At the LDA level, monoclinic Ag<sub>2</sub>Al [P2<sub>1</sub>/m] (remark: doubtful: it includes the strain energy of another functional's geometry) shows a formation energy of -0.10 eV per atom.
According to TM, monoclinic Mg<sub>3</sub>Pb<sub>12</sub>Te<sub>2</sub>S<sub>10</sub>Se<sub>3</sub> [Cm] (intermediate pair) has a theoretical widest gap near the Fermi level of 0.618 eV and a theoretical gap between filled and empty levels of 0.618 eV.
According to HSE06, a slab model of the (001) surface of TiNiAl<sub>2</sub> (~12 Å thick, indexed on the ordered crystal's axes, outermost Al replaced by Cu) has a work function of 4.37 eV.
At the r2SCAN+rVV10 level, Sc substituting for In (site 1 of 2) in epsilon-InSe [P-6m2] (1 in 16) shows a theoretical widest gap near the Fermi level of 0.804 eV and a theoretical gap between filled and empty levels of 0.804 eV. Experimentally, undoped InSe (P-6m2) has a band gap of 1.31 eV (4 K, near-band-edge photoluminescence peak).
According to r2SCAN, monoclinic CuCdHgGaSe<sub>4</sub> [C2] has an energy of mixing from CuHg2GaSe4 and CuCd2GaSe4 in the I-42m structure of 0.788 meV/atom.
According to LDA, a neutral Al-on-Ni antisite in Zr2NiAu3Al2 [P3m1] (32-atom cell, from the pure elements) (remark: doubtful: it includes the strain energy of another functional's geometry) has a formation energy of 0.63 eV.
At the HSE06 level, the (110) surface of Ti2FePtSb2 [I-42d] (4.3 Å film) shows an ionization potential of 4.64 eV.
According to mBEEF, MgCdHg2Te4 [P4mm] has a density of states within about 0.4 eV of the Fermi level of 0.419 states/eV per atom.
According to PBEsol, the (010) surface of orthorhombic La<sub>2</sub>InGe [Amm2] (4.6 Å thick layer) has a surface energy of 1.08 J/m².
According to r2SCAN+SOC, a neutral N interstitial (N<sub>i</sub>) in monoclinic Y<sub>6</sub>BiSe<sub>5</sub> [C2/m] (relative to the pure elements, supercell of 36 atoms) (remark: doubtful: it includes the strain energy of another functional's geometry) has a formation energy of -1.83 eV.
According to PBEsol, orthorhombic In<sub>4</sub>PAs<sub>3</sub> [Pmn2<sub>1</sub>] has a volume of 27.5 Å³ per atom.
According to EAM (force field), tetragonal Pd<sub>4</sub>Pt<sub>5</sub> [I4/mmm] has a shear modulus (Hill average) of 64.18 GPa, a Young's modulus (Hill average) of 178.4 GPa, an elastic constant C11 of 364.6 GPa, an elastic constant C12 of 200.6 GPa, an elastic constant C13 of 242.0 GPa and an elastic constant C33 of 329.9 GPa.
According to vdW-DF3-opt1, the (010) surface of orthorhombic SrMgZn<sub>2</sub>F<sub>8</sub> [Cmmm] (10.6 Å thick layer) has a theoretical band gap of 4.21 eV.
At the PBEsol level, monoclinic Hf<sub>4</sub>Zr<sub>2</sub>CN<sub>5</sub> [C2/m] shows a formation energy of -1.78 eV per atom.
At the r2SCAN level, BaMgCu2 [R-3m] shows a volume of 24.8 Å³ per atom.
According to LAK, rhombohedral LiSn<sub>3</sub>BiTe<sub>5</sub> [R3m] has a mean electron effective mass of 0.26 electron masses.
At the PBEsol level, a neutral vacancy on the Pt sublattice (V<sub>Pt</sub>) in hexagonal YPtPdIn [P6<sub>3</sub>mc] (relative to the pure elements, supercell of 32 atoms) shows a formation energy of 2.00 eV.
According to PBEsol, the (110) surface of tetragonal TiTaNbRu<sub>3</sub> [P4mm] (4.3 Å thick layer) has a surface energy of 2.48 J/m².
At the r2SCAN level, the (100) surface of orthorhombic Cd<sub>2</sub>Zn<sub>3</sub>S<sub>3</sub>Se<sub>2</sub> [Imm2] (6.0 Å thick layer) shows an ionization potential of 5.87 eV.
According to HSE06, a Zr substitutional on In (Zr<sub>In</sub>) in thortveitite-type In<sub>2</sub>Si<sub>2</sub>O<sub>7</sub> (substitution level 1/8) has a substitution energy of -3.27 eV.
According to mBEEF, tetragonal Ca<sub>2</sub>PdCu<sub>4</sub>Ge<sub>3</sub> [P-4m2] has a density of states within about 0.4 eV of the Fermi level of 0.381 states/eV per atom.
At the r2SCAN level, neutral In on the Ag site (In<sub>Ag</sub>) (site 4 of 5) in tetragonal Au<sub>3</sub>Ag<sub>12</sub>In [P4/mmm] (32-atom supercell) shows a mean outward shift of the defect site's first shell of neighbours of 0.021 Å and a largest shift of a host atom of 0.050 Å.
According to LDA, the (001) surface of Y2Al3Si2 [C2/m] (12.9 Å film) has a theoretical band gap of 0.00 eV.
According to r2SCAN, cubic Cs<sub>3</sub>TeO<sub>4</sub>F [P-43m] has a theoretical band gap of 3.79 eV.
According to PBEsol, a Fe substitutional on Mo (Fe<sub>Mo</sub>) in tetragonal MoCo<sub>2</sub>Ni [I-4m2] (substitution level 1/9) has a substitution energy of 0.31 eV.
According to PBEsol, Pt substituting for Ti in perovskite YTiO3 [Pnma] (1 in 8) (remark: doubtful: the moment doesn't fit the electron count, so bands are partly filled on this k-mesh) has a density of states within about 0.4 eV of the Fermi level of 0.398 states/eV per atom, a spin polarisation near the Fermi level of 44.90 %, a net spin moment of the cell of 4.313 μB and a largest spin moment on one atom of 0.569 μB.
According to MACE-MPA-0 (machine-learned potential), the (100) surface of ScIn4N5 [I4/m] (14.6 Å film) has a surface energy of 1.00 J/m².
According to PBEsol, a neutral vacancy on the Pd sublattice (V<sub>Pd</sub>) (site 1 of 3) in tetragonal Sr<sub>2</sub>Pd<sub>4</sub>AuGa<sub>3</sub> [P-4m2] (30-atom supercell) has a density of states within about 0.4 eV of the Fermi level of 0.452 states/eV per atom.
According to rev-vdW-DF2, an atomically thin sheet of trigonal Hf<sub>2</sub>S<sub>3</sub>Se [P-3m1] (1-layer) has a cleavage energy of 0.30 J/m².
At the PBEsol level, the (100) surface of tetragonal MoFePtNi [I-4m2] (7.2 Å thick layer) shows a net magnetic moment of 0.47 μB per atom.
At the PBEsol level, RuB2 [Pmmn] shows a formation energy of -0.32 eV per atom.
At the PBEsol level, the (10-10) surface of hexagonal YSeF [P6<sub>3</sub>/mmc] (7.0 Å thick layer) shows an electron affinity of 4.23 eV.